First-principles data

HSE06@PBE predicts that SnGe2SeTe2 (P3m1) has a theoretical band gap of 0.44 eV.

PET-MAD-S 1.6 (machine-learned potential) gives Li3SI (R3) a formation energy per atom of -1.45 eV/atom.

DFT (PBE) predicts that barium iron tantalate (P4/mmm) (-1.5% biaxial strain in the (001) plane) (remark: not the ground state) has a volume of 13.6 Å^3/atom.

rev-vdW-DF2 predicts that In2B4N5P (P3m1) has a density of states N(E) averaged over approximately EF ± 0.4 eV of 0.325 states/eV per atom.

r2SCAN meta-GGA gives NbWCAs (Pmma) a formation energy per atom of -0.06 eV/atom.

Measurements on unstrained BaTiO3 (phase not stated) find an electron mass of 10 m_e (smallest effective mass, slightly oxygen-deficient). DFT (PBE) gives barium titanate (C2221) (+2.4% biaxial strain in the (001) plane) a me* of 0.74 m_e.

DFT-LDA gives AlB5N6 (P-6m2) (remark: doubtful: it includes the strain energy of another functional's geometry) a formation energy per atom of -1.07 eV/atom.

DFT (PBE) predicts that Sr2ZrPbO6 (C2/m) (on the lattice of Sr2ZrSnO6) has a mean nearest-neighbor separation of 2.152 Å and a ⟨d⟩ from the Pb site to its 6 NNs of 2.149 Å.

As measured, PtCu (R-3m) has a = 2.7, c = 12.9 Å (L1_1 (rhombohedral, ordered)). As measured, PtCu (rhombohedral mineral, R-3m) has a density of 15.63 g/cm³ (calculated from X-ray cell). DFT (PBEsol) predicts that L11 PtCu has a unit-cell parameter a of 2.701 Å, a unit cell dimension c of 12.73 Å, a density ρ of 16.02 g/cm3 and a mean nearest-neighbor separation of 2.634 Å.

DFT (PBEsol) predicts that an isolated sheet of VSeTe (+2% uniaxial strain along a shortest lattice vector) has an ionization potential (IP) of 5.34 eV.

DFT (PBE) predicts that scandium niobate (P-4m2) (on the lattice of YNbO4) has a harmonic mean of the directional hole effective masses of 1.777 m_e.

DFT (PBE) predicts that zinc blende gallium bismuthide has a density of states N(E) averaged over approximately EF ± 0.2 eV of 0.123 states/eV per atom.

DFT (PBEsol) gives Hf2ZrN2 (R-3m) (-1.2% biaxial strain in the (10-10) plane) a density of states N(E) averaged over approximately EF ± 0.2 eV of 0.375 states/eV per atom.

When MgO (Fm-3m) is measured, the band gap is 8.0 eV (probably optical gap). GW (G₀W₀@PBE) predicts that MgO (Fm-3m) has a theoretical min. direct gap of 6.842 eV.

vdW-DF-cx gives CaY (Pm-3m) (-3% uniaxial strain along [110]) a volume of 33.8 Å^3/atom.

Experimentally, GaTe0.5Se0.5 (alloy, monoclinic, C2/m) has a band gap of 1.8 eV (nanostructure, photoluminescence). r2SCAN+D3(BJ) gives Ga2TeSe (R3m) (-2.25% biaxial strain in the (0001) plane, other dimensions held) a theoretical band gap of 0.97 eV.

In the lab, Mo2Se3Te (alloy, P63/mmc) shows an optical gap of 1.42 eV (1 layer, photoluminescence peak). HSE06@PBE predicts that Mo2Se3Te (Pmm2) (-2.25% biaxial strain in the (010) plane, other dimensions held) has a theoretical min. direct gap of 1.157 eV.

optB88-vdW predicts that zinc (I-43d) has a density of states N(E) averaged over approximately EF ± 0.2 eV of 0.319 states/eV per atom.

r2SCAN meta-GGA gives Sr2AlBiO6 (Fm-3m) (at 6 GPa) a unit-cell parameter a of 7.860 Å, a density ρ of 6.937 g/cm3 and a mean nearest-neighbor separation of 2.078 Å.

SCAN predicts that LaTeCl (P4/nmm) (-3.6% uniaxial strain along [110]) has a harmonic mean of the directional hole effective masses of 0.404 m_e, an E_strain of 12.64 meV/atom and a uniaxial stress σ (positive in tension) of -4.038 GPa.

DFT (PBE) gives Ge3Si2C3 (P3m1) (remark: doubtful: it includes the strain energy of another functional's geometry) a formation energy per atom of 0.28 eV/atom.

DFT (PBEsol) predicts that PbCdS2 (P3m1) has a theoretical band gap of 0.60 eV.

BLYP gives CaMnO2 (I41/amd) a theoretical band gap of 1.19 eV.

r2SCAN meta-GGA gives Ta2Nb2CN3 (P4/mmm) (at 6 GPa) a unit-cell parameter a of 4.400 Å, a unit cell dimension c of 4.396 Å, a density ρ of 11.74 g/cm3, a mean nearest-neighbor separation of 2.198 Å, a shortest Ta–neighbor distance in the first coordination shell of 2.198 Å and a maximum distance from Ta to its first-shell neighbors of 2.200 Å.

r2SCAN meta-GGA predicts that Co3HgC (Pm-3m) has a density of states N(E) averaged over approximately EF ± 0.2 eV of 0.509 states/eV per atom, a spin polarisation near the Fermi level of -55.38 % and a maximum local spin moment of 1.686 μ_B.

PET-OMat-S (machine-learned potential) gives Ti7Nb2 (P-6m2) a volume of 17.5 Å^3/atom.

DFT (PBE) predicts that Ta3Cr3N4 (P4mm) (remark: doubtful) has a volume of 10.7 Å^3/atom.

DFT-LDA gives SiSn (P63mc) a theoretical min. direct gap of 0.309 eV.

vdW-DF-C09 predicts that Ba2ZrPbO6 (P4/mmm) (-1% biaxial strain in the (110) plane) has a me* of 0.28 m_e.

PET-OMAD-S (machine-learned potential) gives ScInYN3 (P-3m1) a bulk modulus of 174 GPa.

revPBE predicts that rubidium tetrachloroplatinate (P4/mmm) has a volume of 37.4 Å^3/atom.

When MnAl (τ, P4/mmm) is measured, the ordered moment is 1.94 μB (for Mn). r2SCAN+rVV10 gives L10 manganese aluminum a density of states N(E) averaged over approximately EF ± 0.2 eV of 0.514 states/eV per atom, an average vF of 5.097 10⁵ m/s, a spin polarisation near the Fermi level of -46.84 % and a maximum local spin moment of 2.756 μ_B.